Calculated properties

[revTPSS] trigonal ordered Mg₀.₅Cd₀.₅S₀.₅Te₀.₅ [P3m1], uniaxial [0001] strain of +0.5%: V/N = 29.4 Å3/atom
[PET-OMAD-S (machine-learned potential)] ZrInSi2 [P4/mmm]: V/N = 17.8 Å3/atom
[r²SCAN] orthorhombic ZrGe [Cmcm]: V/N = 18.8 Å3/atom
[WC] cubic CaF₂ [Fm3̄m], uniaxial [110] strain of -1.5%: V/N = 13.2 Å3/atom [observed: unstrained CaF2 (Fm-3m): volume 13.59 Å³/atom (diffraction)]
[r²SCAN+SOC] cubic TaSn [P2₁3]: V/N = 19.9 Å3/atom
[BLYP] cubic PbSiO₃ [Pm3̄m]: V/N = 11.1 Å3/atom [observed: PbSiO3 (P2/c): volume 14.93 Å³/atom (diffraction)]
[MACE-MPA-0 (machine-learned potential)] Ti5Ir4Al [P4/mmm]: V/N = 15.2 Å3/atom
[SevenNet-0 (machine-learned potential)] TbSF [P4/nmm]: V/N = 16.6 Å3/atom [observed: volume 16.55 Å³/atom (diffraction)]
[SevenNet-l3i5 (machine-learned potential)] Hf3C2N [I4/mmm]: V/N = 12.3 Å3/atom
[MACE-MPA-0 (machine-learned potential)] orthorhombic Nb₅Pt [Cmmm]: V/N = 17.7 Å3/atom
[DFT-LDA] cubic MgHfPdIn [F4̄3m]: V/N = 18.0 Å3/atom
[r²SCAN] Hg4ZnS4Te [Imm2]: V/N = 26.3 Å3/atom